Computed values

- WCr3Al2C2 (space group P3m1): PET-OMat-S (machine-learned potential) shear modulus (VRH average) 110.4 GPa, Young's modulus E in the Hill approximation 274.0 GPa, second-order elastic constant C11 321.7 GPa, second-order elastic constant C12 82.18 GPa, second-order elastic constant C13 116.8 GPa, second-order elastic constant C33 312.7 GPa
- carbon (space group Fmmm), uniaxially strained by -1% along [100]: DFT-LDA E_strain 3.419 meV atom⁻¹, σ_uniaxial (tensile > 0) -11.03 GPa
- ordered Ga0.75Al0.25As (space group Pmm2), (100) plane strained biaxially by +2%: PET-OMAD-S (machine-learned potential) (remark: without LO-TO splitting) highest optical phonon frequency at Γ 343 cm-1
- CaZn2P2 (space group P-3m1), (11-20) plane strained biaxially by -1.5%: DFT (PBEsol) (remark: without LO-TO splitting) highest optical phonon frequency at Γ 309 cm-1
- LaY3Si6N8O6 (space group Cm): DFT (PBEsol) ρ_calc 4.524 g/cm3, ⟨dNN⟩ 1.801 Å, length of lattice vector a 10.84 Å, b 10.74 Å, c-axis lattice parameter 4.931 Å, conventional unit cell angle β 90.47 degrees
- L21 AuCuZn2: revPBE formation energy from the elements -0.19 eV/atom
- Ta3Mn3Sb2 (space group Pmm2), (010) plane strained biaxially by +2.4%: rev-vdW-DF2 average DOS within approximately ±0.2 eV of the Fermi level 0.702 states/eV per atom, spin polarisation in the vicinity of the Fermi level 27.46 %, maximum local spin moment 2.426 μ_B
- Zr4CN3 (space group Pm-3m): DFT (PBEsol) (remark: doubtful: it includes the strain energy of another functional's geometry) formation energy from the elements -1.75 eV/atom
- HfPtSi (space group Pnma), (001) biaxial strain, ε∥ = +1.5%, ε⊥ = 0: PET-OMat-S+D3(BJ) (machine-learned potential) lowest q = 0 optical phonon frequency ν_opt (minus sign if imaginary) 77.16 cm-1
- c-boron monophosphide: r²SCAN+D3(BJ) bulk modulus K 173 GPa [measured: bulk modulus 173 GPa (zinc blende, elastic measurements)]
- rocksalt zirconium(III) nitride (space group Fm-3m): DFT (PBE) ρ_calc 7.257 g/cm3, ⟨dNN⟩ 2.292 Å, length of lattice vector a 4.584 Å, mean Zr-site bond distance (CN = 6) 2.292 Å [measured: density 7.349 g/cm³ (NaCl type, X-ray density), a = 4.61 Å (rock salt)]
- molybdenum monophosphide (space group P-6m2): DFT (PBEsol) second-order elastic constant C13 167.8 GPa, second-order elastic constant C33 517.3 GPa, second-order elastic constant C44 183.8 GPa, Poisson's ratio νH in the Hill approximation 0.246, polycrystalline longitudinal sound velocity 7.617 km s⁻¹, transverse sound velocity vt of the polycrystalline aggregate 4.422 km s⁻¹
- Co3NiSi8 (space group I4/mmm), (001) plane strained biaxially by +1.5%: SevenNet-l3i5 (machine-learned potential) E_strain 2.264 meV atom⁻¹, direction-averaged in-plane stress σip (positive for tension) 1.931 GPa
- ScTaC2 (space group R-3m), +0.8% biaxial strain in the (0001) plane: PET-OMAD-S (machine-learned potential) (remark: without LO-TO splitting) highest optical phonon frequency at Γ 709 cm-1
- ScBiSb2Se2Te4, freestanding sheet, uniaxial strain εxx = +3%, x ∥ shortest lattice vector: DFT (PBE) (remark: doubtful) EA 4.74 eV
- ordered MoSe1.25Te0.75 (space group Pm), (001) plane strained biaxially by -1.5%: PBE+D3(BJ) length of lattice vector a 5.721 Å, b 3.310 Å, c-axis lattice parameter 13.32 Å, ρ_calc 7.646 g/cm3, ⟨dNN⟩ 2.566 Å, distance from molybdenum to the closest atom in its first coordination shell 2.517 Å